compound  space group  case  theory  remark  result  experiment
Ti$_{2}$Co$_{3}$Al  R-3m  -  SevenNet-l3i5 (machine-learned potential)  without LO-TO splitting  highest Γ-point phonon frequency 508 cm^-1  -
Pd3NiZn2  P4/mmm  -  PBEsol  doubtful: the cell is unstable against strain in DFT  C11 165.2 GPa; C12 197.9 GPa; C13 166.6 GPa; C33 214.1 GPa; C44 98.66 GPa  -
Fe$_{3}$InSn$_{2}$  P6/mmm  at a pressure of 4 GPa  PBEsol  -  V/N 16.7 Å^3/atom  -
MgZn$_{7}$O$_{8}$  Cm  (100) in-plane biaxial strain of +0.8%  PBEsol  -  CBM effective mass 0.17 m_e  -
hcp Au  P63/mmc  -  PET-OMat-S (machine-learned potential)  -  lowest zone-center optical phonon frequency (negative if imaginary) 36.54 cm^-1  -
Hg2SnSiAs4  I-42m  -  PBEsol  -  density of states N(E) averaged over approximately E$_{F}$ ± 0.2 eV 0.139 states/eV per atom  -
Ag$_{2}$HfS$_{2}$Se  C2/m  -2% axial strain in the [010] direction  HSE06  -  theoretical smallest direct gap 2.082 eV; strain-induced change in total energy 1.990 meV per atom; uniaxial stress (tension positive) -1.346 GPa  -
Ti$_{6}$NbAl$_{5}$  Cmmm  (010)-plane biaxial strain: +2.4%, cell clamped out of plane  r²SCAN+SOC  -  theoretical energy gap 0.00 eV  -
NbW$_{2}$Pt$_{2}$Al$_{4}$  C222  at a pressure of 8 GPa  OFR2  doubtful: the average over energy may be far from the value at the Fermi level itself, and can even change the other way  density of states N(E) averaged over approximately E$_{F}$ ± 0.2 eV 0.665 states/eV per atom  -
Bi$_{2}$O$_{2}$Se  I4/mmm  -0.8% axial strain in the [100] direction  PET-OMat-S (machine-learned potential)  -  V/N 19.0 Å^3/atom  unstrained Bi2O2Se (I4/mmm): volume 18.49 Å³/atom (diffraction)
Hf$_{5}$Al$_{2}$C$_{3}$  R-3m  -  MACE-MPA-0 (machine-learned potential)  -  V/N 15.8 Å^3/atom  -
Hf4Pt2In5  P2/m  -  r2SCAN  -  unit-cell edge length a 7.557 angstrom; cell length b 3.305 angstrom; cell parameter along the c axis 9.272 angstrom; mass density 12.06 g/cm3; mean nearest-neighbour distance 2.807 angstrom; conventional unit-cell parameter β 93.75 °  -